DFT results

r2SCANh predicts that a substitutional C impurity at the Ge site (C_Ge) (site 3 of 5) in orthorhombic SnGe5Si8 in #44 (1-in-10 replacement) has a calculated largest spacing between adjacent energy levels near the Fermi level of 0.823 eV and a calculated E_LUMO − E_HOMO of 0.823 eV.

HSE06 gives rhombohedral Rb3LaCl6 (rubidium lanthanum chloride) in #148 a calculated largest spacing between adjacent energy levels near the Fermi level of 6.510 eV and a calculated E_LUMO − E_HOMO of 6.510 eV.

r2SCAN0 predicts that a substitutional Se impurity at the S site (Se_S) (4-fold site) in trigonal AgAlS2 (silver aluminum sulfide) in #156 (12.5% Se doping) has a calculated largest spacing between adjacent energy levels near the Fermi level of 3.643 eV and a calculated E_LUMO − E_HOMO of 3.643 eV. Experimentally, undoped AgAlS2 (I-42d) has a band gap of 3.13 eV (single crystal, room-temperature gap).

HSE06 predicts that a substitutional Sn impurity at the W site (Sn_W) (site 1 of 2) in monoclinic WO3 in #14 (1-in-8 replacement) (remark: doubtful: a hybrid seldom loses a moment, so this one has probably kept a false state from its start) has a calculated largest spacing between adjacent energy levels near the Fermi level of 2.217 eV, a calculated E_LUMO − E_HOMO of 0.000 eV, a total spin moment ms of the cell of 0.001 μB and a maximum spin magnetic moment on a single atom of 0.105 μB. Experimentally, WO3 (P21/c) has a band gap of 2.8 eV (n-type).

r2SCANh predicts that triclinic Ge2Si in #1 has a calculated largest spacing between adjacent energy levels near the Fermi level of 0.880 eV and a calculated E_LUMO − E_HOMO of 0.880 eV.

HSE06 gives P substituting for S (next to 1 Mg and 3 Y) in Mg2Y3CrS8 in R-3m (1 in 16) (remark: doubtful: the moment doesn't fit the electron count, so bands are partly filled on this k-mesh) a calculated largest spacing between adjacent energy levels near the Fermi level of 1.209 eV, a calculated E_LUMO − E_HOMO of 0.000 eV, a total spin moment ms of the cell of 6 μB and a maximum spin magnetic moment on a single atom of 3.063 μB.

HSE06+D3(BJ) predicts that beta-GaSe in #194 has a calculated largest spacing between adjacent energy levels near the Fermi level of 1.922 eV and a calculated E_LUMO − E_HOMO of 1.922 eV. When GaSe (P63/mmc) is measured, the band gap is 2.0 eV.

HSE06 predicts that neutral O at an interstitial site (O_i) in cubic HfS2 (hafnium sulfide) in #227 (24 atoms per supercell) has a calculated largest spacing between adjacent energy levels near the Fermi level of 1.673 eV and a calculated E_LUMO − E_HOMO of 1.673 eV. In the lab, undoped HfS2 (1T octahedral layered, P-3m1) shows a band gap of 1.96 eV.

PBEsol gives neutral interstitial S (S_i) in orthorhombic In2STe2 in #43 (30 atoms per supercell) a calculated largest spacing between adjacent energy levels near the Fermi level of 1.077 eV and a calculated E_LUMO − E_HOMO of 1.077 eV.

r2SCAN+rVV10 gives a substitutional Fe impurity at the Ni site (Fe_Ni) in cubic Mg3NiO4 (magnesium nickel oxide) in #221 (1-in-8 replacement) (remark: doubtful: the run may have ended in a false, metastable or unconverged electronic or spin state) a calculated largest spacing between adjacent energy levels near the Fermi level of 2.163 eV and a calculated E_LUMO − E_HOMO of 0.000 eV.

r2SCAN gives a substitutional Au impurity at the Ag site (Au_Ag) (3-fold site) in monoclinic Ag3SiF7 in #8 (1-in-9 replacement) a calculated largest spacing between adjacent energy levels near the Fermi level of 1.622 eV and a calculated E_LUMO − E_HOMO of 1.622 eV.

r2SCAN0 predicts that a substitutional Ga impurity at the Al site (Ga_Al) in tetragonal AlN (aluminum nitride) in #136 (1-in-32 replacement) has a calculated largest spacing between adjacent energy levels near the Fermi level of 6.250 eV and a calculated E_LUMO − E_HOMO of 6.250 eV. Measurements on undoped AlN (phase not stated) find a band gap of 6.28 eV (5 K, direct, optical absorption).

HSE06 predicts that neutral O at an interstitial site (O_i) in monoclinic Sc2S3 (scandium sulfide) in #15 (30 atoms per supercell) has a calculated largest spacing between adjacent energy levels near the Fermi level of 2.154 eV and a calculated E_LUMO − E_HOMO of 2.154 eV. In the lab, undoped Sc2S3 (Fddd) shows a band gap of 2.8 eV.

DD-r2SCANH gives a neutral Sb-site vacancy (V_Sb) (8-fold site) in monoclinic Rb6AlSb3 (rubidium aluminum antimonide) in #11 (40 atoms per supercell) (remark: doubtful) a calculated largest spacing between adjacent energy levels near the Fermi level of 0.875 eV.

r2SCAN+D3(BJ)-ATM predicts that a substitutional As impurity at the Te site (As_Te) in trigonal LuAgTe2 (lutetium silver telluride) in #164 (1-in-18 replacement) has a calculated largest spacing between adjacent energy levels near the Fermi level of 0.917 eV and a calculated E_LUMO − E_HOMO of 0.000 eV.

HSE06 predicts that a substitutional In impurity at the Pb site (In_Pb) (site 3 of 3) in monoclinic Pb3CdS2Te2 in #6 (8.33% In doping) has a calculated largest spacing between adjacent energy levels near the Fermi level of 0.557 eV and a calculated E_LUMO − E_HOMO of 0.000 eV.

PBE0 gives monoclinic BaScAuSe3 (barium scandium gold selenide) in #11 a calculated largest spacing between adjacent energy levels near the Fermi level of 1.572 eV and a calculated E_LUMO − E_HOMO of 1.572 eV.

r2SCAN0 predicts that a substitutional Si impurity at the C site (Si_C) in monoclinic LiCO2 in #14 (6.25% Si doping) has a calculated largest spacing between adjacent energy levels near the Fermi level of 6.220 eV and a calculated E_LUMO − E_HOMO of 6.220 eV.

HSEsol gives Zn2V3O8 in C2/m a calculated largest spacing between adjacent energy levels near the Fermi level of 1.714 eV, a calculated E_LUMO − E_HOMO of 1.714 eV and a maximum spin magnetic moment on a single atom of 0.856 μB.

HSE06 predicts that a neutral S-site vacancy (V_S) in cubic Hg3ZnS4 (mercury zinc sulfide) in #215 (32 atoms per supercell) has a calculated largest spacing between adjacent energy levels near the Fermi level of 1.859 eV and a calculated E_LUMO − E_HOMO of 1.859 eV.

HSE06+D3 gives Cl substituting for S (site 2 of 3) in Si2S3Se in Cm (1 in 24) a calculated largest spacing between adjacent energy levels near the Fermi level of 2.618 eV, a calculated E_LUMO − E_HOMO of 0.953 eV, a total spin moment ms of the cell of 1 μB and a maximum spin magnetic moment on a single atom of 0.148 μB.

evGW0@r2SCAN predicts that a neutral F interstitial in CsNaPbF6 in P312 (27-atom cell) has a calculated largest spacing between adjacent energy levels near the Fermi level of 7.937 eV and a calculated E_LUMO − E_HOMO of 7.937 eV.

M06-HF gives neutral interstitial Mg (Mg_i) in monoclinic MgCd4SeTe4 in #8 (30 atoms per supercell) (remark: doubtful) a calculated largest spacing between adjacent energy levels near the Fermi level of 4.552 eV.

rMS-RPBEl gives a neutral aluminum antisite on the bismuth site in orthorhombic AlBiO4 in Cmmm, orthorhombic (24 atoms per supercell) a calculated largest spacing between adjacent energy levels near the Fermi level of 2.502 eV and a calculated E_LUMO − E_HOMO of 0.000 eV.

DD-r2SCANH predicts that two-layer pseudowollastonite (CaSiO3) in C2/c has a calculated largest spacing between adjacent energy levels near the Fermi level of 8.647 eV and a calculated E_LUMO − E_HOMO of 8.647 eV.

HSE06 gives neutral H at an interstitial site (H_i) in monoclinic MnAuO3 (manganese gold oxide) in #11 (30 atoms per supercell) (remark: not the ground state) a calculated largest spacing between adjacent energy levels near the Fermi level of 1.185 eV, a calculated E_LUMO − E_HOMO of 0.500 eV, a total spin moment ms of the cell of 25 μB and a maximum spin magnetic moment on a single atom of 3.953 μB.

HSE06+D3(BJ) predicts that a substitutional Se impurity at the Cl site (Se_Cl) (site 1 of 3) in orthorhombic Zr2BrCl5 in #38 (1-in-20 replacement) has a calculated largest spacing between adjacent energy levels near the Fermi level of 0.573 eV.

r2SCAN predicts that a neutral Te antisite on the Cd site (Te_Cd) (next to 2 Se and 2 Te) in tetragonal Cd4ZnSeTe4 in #119 (30 atoms per supercell) has a calculated largest spacing between adjacent energy levels near the Fermi level of 0.344 eV and a calculated E_LUMO − E_HOMO of 0.344 eV.

HSE06+D3(BJ) predicts that a substitutional Te impurity at the Br site (Te_Br) in tetragonal BaH5O3Br in #129 (1-in-4 replacement) has a calculated largest spacing between adjacent energy levels near the Fermi level of 3.399 eV, a calculated E_LUMO − E_HOMO of 0.952 eV, a total spin moment ms of the cell of 1 μB and a maximum spin magnetic moment on a single atom of 0.734 μB.

DSH gives rutile SnO2 in P42/mnm a calculated largest spacing between adjacent energy levels near the Fermi level of 4.125 eV and a calculated E_LUMO − E_HOMO of 4.125 eV. Experiment gives it a band gap of 3.7 eV (rutile).

evGW0@r2SCAN gives a substitutional Ge impurity at the Si site (Ge_Si) (site 5 of 5) in tetragonal SnSi4 (tin silicide) in #119 (1-in-40 replacement) a calculated largest spacing between adjacent energy levels near the Fermi level of 0.594 eV and a calculated E_LUMO − E_HOMO of 0.594 eV.

LDA predicts that a substitutional P impurity at the Te site (P_Te) in rhombohedral CsLaTe2 (cesium lanthanum telluride) in #166 (1-in-14 replacement) has a calculated largest spacing between adjacent energy levels near the Fermi level of 1.439 eV and a calculated E_LUMO − E_HOMO of 0.000 eV.